Simulation summary

## Ga3 Np1 (No. 123), +2.25% [110] uniaxial strain
DFT (PBEsol) results
remark: not the ground state
V/N: 19 Å³ per atom

## Cu5 Ni1 Ru2 (No. 156)
vdW-DF3-opt2 results
V/N: 12 Å³ per atom

## B1 C2 Sc2 W2 (No. 1)
DFT (PBEsol) results
V/N: 13 Å³ per atom

## Ca1 O6 Pb2 Ti1 (No. 99), +0.75% isotropic strain within the (001) plane
DFT (PBEsol) results
V/N: 14 Å³ per atom

## Ge1 Si5 Ti3 (No. 5), -1.5% [100] uniaxial strain
DFT (r2SCAN) results
V/N: 14 Å³ per atom

## Al6 As1 N1 P4 (No. 156)
BEEF-vdW results
V/N: 20 Å³ per atom

## Hf4 Mo1 Ti1 (No. 38), under an applied pressure of 4 GPa
DFT (r2SCAN) results
V/N: 20 Å³ per atom

## C40 tantalum disilicide (No. 181), +1% [11-20] uniaxial strain
DFT (r2SCAN) results
V/N: 15 Å³ per atom
expt.: unstrained TaSi2 (P6422): volume = 14.47 Å³/atom (diffraction)

## Al1 O3 Ti1 (No. 148)
SevenNet-0 (machine-learned potential) results
V/N: 10 Å³ per atom

## orthorhombic palladium monosilicide
optPBE-vdW results
V/N: 15 Å³ per atom
expt.: volume = 14.65 Å³/atom (diffraction)

## C14H8Hg2I4S6 (No. 2), +0.75% isotropic strain within the (001) plane
HSE06+D3 results
V/N: 19 Å³ per atom
expt.: unstrained C14H8Hg2I4S6 (P-1): volume = 17.91 Å³/atom (100 K, diffraction)

## Ni3Au2AgBi2 (Amm2)
DFT (PBEsol) results
V/N: 17 Å³ per atom

## Re1 Ta1 W5 (No. 42)
DFT (PBEsol) results
V/N: 16 Å³ per atom

## sodium octafluorotantalate (No. 15), under an applied pressure of 4 GPa
DFT (r2SCAN) results
V/N: 11 Å³ per atom
expt.: Na3TaF8 (C2/c) at ambient pressure: volume = 12.42 Å³/atom (diffraction)

## Ge1 O4 Si1 (No. 65)
SevenNet-0+D3(BJ) (machine-learned potential) results
V/N: 9 Å³ per atom

## Ag5 Pd4 (No. 12), -0.75% isotropic strain within the (001) plane
EAM (force field) results
V/N: 16 Å³ per atom